Calculated properties

When ZnTe (space group P63mc) is calculated with Stillinger-Weber (force field), the volume per atom is 28.4 Å³ per atom. Measurements on ZnTe (F-43m) find a volume of 28.22 Å³/atom (diffraction).

When GaAsO4 (space group C2221) is calculated with HSE06, the volume per atom is 15.8 Å³ per atom. When GaAsO4 (P3121) is measured, the volume is 13.61 Å³/atom (173 K, diffraction).

When Ta3Ti3Ge2Si (space group P-62m) is calculated with PET-OMat-S (machine-learned potential), the volume per atom is 16.2 Å³ per atom.

We ran r2SCAN on ordered Mg0.5Cd0.25Zn0.25O (space group Cm) (-0.5% (001) biaxial strain) and found that its volume per atom is 12.8 Å³ per atom.

When cubic ZrAl3 is calculated with HSE06, the volume per atom is 17.0 Å³ per atom. In the lab, ZrAl3 (I4/mmm) shows a volume of 17.26 Å³/atom (diffraction).

We ran r2SCAN+D4 on Cu3AsSe4 (space group P-43m) and found that its volume per atom is 21.1 Å³ per atom.

When Mg2GeO4 (space group Imma) is calculated with rigid-ion Morse (force field), the volume per atom is 10.5 Å³ per atom. Experimentally, Mg2GeO4 (Fd-3m) has a volume of 10.01 Å³/atom (diffraction).

We ran PBEsol on Rb2CsTcO4 (space group I-4) and found that its volume per atom is 22.0 Å³ per atom.

We ran PBEsol on MgLi2SbS4 (space group I-42m) and found that its volume per atom is 22.4 Å³ per atom.

When Pb5Sn3 (space group R3m) is calculated with optB88-vdW, the volume per atom is 40.8 Å³ per atom.

When Hf2Ti2CN3 (space group Cmmm) is calculated with PBEsol, the volume per atom is 10.7 Å³ per atom.

When ScZrRuCo (space group F-43m) is calculated with LDA, the volume per atom is 15.3 Å³ per atom.